Simulation summary

crystal, space group, case, theory, remark, result, experiment
ZrFe2Ge2, I4/mmm, -, r²SCAN, -, K_0 142 GPa, -
MgAl2TiO6, R-3, -, r²SCAN, -, heat of formation -3.24 eV/atom, -
MoOF2, C2, -, r2SCAN+U, -, maximum local magnetic moment 1.57 μ_B; magnetic polarization J 0.24 T, -
rhombohedral Zr2C, "R-3m, #166", no spin, r²SCAN, -, theoretical band gap 0.00 eV, -
orthorhombic MgMnVO4, "Imma, #74", -, r2SCAN+U, -, crystal density 4.24 g/cm3; E_compound − E_competing phases -9 meV/atom, -
Co9S8, Fm-3m, -, r²SCAN, the magnetic order is undecided, maximum local magnetic moment 0.29 μ_B; magnetic polarization J 0.00 T; abs((N_↑ − N_↓)/(N_↑ + N_↓)) at E_F 0.00 %; energy gain of the FM state over the most stable alternative spin configuration -0.4 meV per magnetic atom, -
monoclinic Sc2S3, "P2_1/m, #11", -, r2SCAN+rVV10, -, heat of formation -2.18 eV/atom, Sc2S3 (Fddd): formation enthalpy = -1171.5 kJ/mol (298 K)
siderotil (FeSO4·5H2O), -, -, r2SCAN+rVV10, the magnetic order is undecided, maximum local magnetic moment 3.45 μ_B; magnetic polarization J 0.26 T; energy gain of the FM state over the most stable alternative spin configuration 0.0 meV per magnetic atom, -
TiWSn2, P-3m1, -, "PET-OMat, harmonic, on a structure that the potential relaxed and DFT didn't", -, "MLIP-predicted lowest ω_opt(Γ) (< 0 if imaginary) 5 cm⁻¹; ML-potential frequency of the top Gamma-point phonon excluding the LO shift 281 cm⁻¹; MLIP-predicted frequency of the softest cell-doubling mode (negative for an unstable mode) 2 cm⁻¹; frequency of the most unstable phonon mode with a machine-learned interatomic potential (negative, or 0 if all modes are stable) 0 cm⁻¹; MLIP maximum phonon frequency 304 cm⁻¹; ⟨ω_ph⟩ (ML potential) 147 cm⁻¹", -
monoclinic CoSnWO6, "P2, #3", -, r2SCAN+U+rVV10, -, maximum local magnetic moment 2.60 μ_B; magnetic polarization J 0.00 T; energy gain of the FM state over the most stable alternative spin configuration -5 meV per magnetic atom, -
(110) tetragonal Mn2Cu surface, "I4/mmm, #139", -, r²SCAN, -, work function 4.71 eV, -
orthorhombic Co3B, "Pnma, #62", -, r²SCAN, -, maximum local magnetic moment 1.52 μ_B; magnetic polarization J 1.34 T; abs((N_↑ − N_↓)/(N_↑ + N_↓)) at E_F 62 %, "ordered moment = 1.116 μB (for Co, saturation magnetization), saturation moment per atom = 0.833 μB (Fe3C type)"
(310) cubic MgZn3O4 surface, "Pm-3m, #221", -, r²SCAN, -, γ_surf 1.24 J m-2, -
orthorhombic CsCuFe2Se4, "Pma2, #28", -, HSE06, -, theoretical smallest direct gap 1.88 eV; theoretical energy gap including spin-orbit interaction 1.50 eV, -
monoclinic Ga2MoO6, "C2, #5", -, r²SCAN, -, volume per atom 10.8 Å³ per atom, -
VSiSe3, R-3, -, r2SCAN+rVV10, -, crystal density 4.74 g/cm3; E_compound − E_competing phases 27 meV/atom; cohesive energy E_c 4.29 eV/atom, -
orthorhombic Ti2RuO5, "Pmn2_1, #31", -, r2SCAN+U, -, volume per atom 10.7 Å³ per atom, -
monoclinic NiCoSe4, "P2_1/c, #14", -, r²SCAN, -, G-modulus 52 GPa; Young's modulus 130 GPa, -
tetragonal Fe3Co2Si2, "P-4m2, #115", -, r²SCAN, -, net magnetization 1.28 μ_B/atom, -
orthorhombic Al2TaO5, "Pnnm, #58", -, r²SCAN, -, crystal density 5.37 g/cm3; E_compound − E_competing phases 106 meV/atom; cohesive energy E_c 6.73 eV/atom, -
monoclinic NiSi2O5, "C2/c, #15", -, r2SCAN+U, the magnetic order is undecided, net magnetization 0.25 μ_B/atom, -
YCr, P4/nmm, -, r²SCAN, -, net magnetization 0.26 μ_B/atom, -
orthorhombic CuPt2ScO6, "Cmmm, #65", -, r²SCAN, -, heat of formation -1.37 eV/atom, -
tetragonal ZrFe4Be8, "I4/mmm, #139", -, r²SCAN, -, volume per atom 10.0 Å³ per atom, -
monoclinic Cu2RuO5, "Cc, #9", -, r²SCAN, -, heat of formation -0.80 eV/atom, -
YV2O5, P21/c, -, r2SCAN+U, -, net magnetization 0.00 μ_B/atom, -
BaCr2RuO6, P2/m, -, r2SCAN+U, -, volume per atom 14.2 Å³ per atom, -
orthorhombic Ba(BF4)2, "Fddd, #70", -, r²SCAN, -, crystal density 3.33 g/cm3; E_compound − E_competing phases 27 meV/atom; cohesive energy E_c 5.42 eV/atom, -
orthorhombic CsRb5Te3, "Pnma, #62", -, GGA-PBEsol, -, crystal density 3.72 g/cm3, -
monoclinic Cr3Si4O12, "C2, #5", -, r2SCAN+U+rVV10, -, crystal density 3.73 g/cm3; E_compound − E_competing phases 56 meV/atom, -
rhombohedral CoTcO3, "R-3, #148", -, r2SCAN+U, -, maximum local magnetic moment 2.52 μ_B; magnetic polarization J 0.00 T; energy gain of the FM state over the most stable alternative spin configuration -135 meV per magnetic atom, -
orthorhombic BiAuSc2O6, "Imm2, #44", -, r2SCAN+rVV10, -, volume per atom 12.4 Å³ per atom, -